rhombohedral In1 N4 Sc1 Y2 in R3m, rhombohedral by LDA (remark: doubtful: it includes the strain energy of another functional's geometry) => ΔHf -1.63 eV atom⁻¹
cubic Cu1 Se1 in Fm3̄m, cubic by PET-OMat-S (machine-learned potential) (remark: doubtful: it includes the strain energy of another functional's geometry) => ΔHf -0.05 eV atom⁻¹; vs experiment: Cu1 Se1 (P63/mmc): formation enthalpy -39.5 kJ/mol (powder, 298.15 K, calorimetry)